Computed values

Formula & Symmetry & Case & experiment & Functional & Result \\
\hline
Sr2SnNbO6 & P4/mmm & - & - & r2SCAN & formation energy per atom -2.7 eV atom⁻¹ \\
CaFCl & P4/nmm & +1.5% biaxial strain in the (001) plane, other dimensions held & - & optB88-vdW & E$_{strained}$ − E$_{unstrained}$ 3.400 meV per atom; average in-plane normal stress (+ tensile, − compressive) 1.994 GPa \\
Ag$_{2}$LiScF$_{6}$ & Fm$\bar{3}$m, no. 225 & pressurized to 6 GPa & - & PBE & compression modulus 87 GPa \\
Fe$_{2}$AsCl & - & two-dimensional crystal, uniaxial Δa/a$_{0}$ = +0.8%, with a the shortest lattice vector & - & PBE & net magnetization 1.2 μB/atom \\
FeB-type titanium monosilicide & - & -1.6% strain applied along the [010] axis & TiSi (Pnma): a = 6.55, b = 3.64, c = 4.99 Å (published cell of synthetic TiSi, on the paper's own axes); unstrained TiSi (Pnma): density 4.32 g/cm³ (X-ray) & r2SCAN & length of lattice vector a 6.557 Å; b 3.575 Å; c-axis lattice parameter 5.003 Å; ρ$_{calc}$ 4.301 g cm⁻³; average nearest-neighbor distance ⟨d$_{NN}$⟩ 2.467 Å; minimum distance from Si to its nearest neighbors 2.375 Å \\
GaSc$_{3}$O$_{6}$ & R3, no. 146 & - & - & r2SCAN & mean atomic volume 11 Å3/atom \\
ordered Mg$_{0.5}$Zn$_{0.5}$O & R3m, no. 160 & +1.6% biaxial strain parallel to (0001) & Mg0.5Zn0.5O (alloy): band gap 4.5 eV (film) & PBE & theoretical energy band gap 1.6 eV \\
Sc$_{2}$BiAlO$_{6}$ & R3, no. 146 & - & - & SevenNet-0 (machine-learned potential) & polycrystalline shear modulus in the Voigt-Reuss-Hill approximation 60.87 GPa; modulus of elasticity (Hill average) 161.1 GPa; elastic constant C$_{11}$ 254.6 GPa; elastic constant C$_{12}$ 127.4 GPa; elastic constant C$_{13}$ 104.1 GPa; elastic constant C$_{33}$ 204.7 GPa \\
TiCo$_{2}$Al & P4/mmm, no. 123 & +1% biaxial strain parallel to (110) & - & PBE & strain perpendicular to the (110) plane -0.772 % \\
WTiO$_{4}$ & Cmmm, no. 65 & +3% biaxial strain parallel to (010) & - & PBEsol & DOS near E$_{F}$ (about ±0.2 eV) 0.675 states/eV per atom; E$_{strained}$ − E$_{unstrained}$ 35.48 meV per atom; average in-plane normal stress (+ tensile, − compressive) 16.40 GPa \\
zinc-blende CuCl & F-43m & +1% uniaxial strain along [001] & - & PBE+D4 & lowest zone-center optical phonon frequency (negative if imaginary) 149.5 cm⁻¹ \\
alpha-gallium phosphate & P3$_{1}$21, no. 152 & -2% biaxial strain parallel to (0001) & - & PBE & strain perpendicular to the (0001) plane 0.998 % \\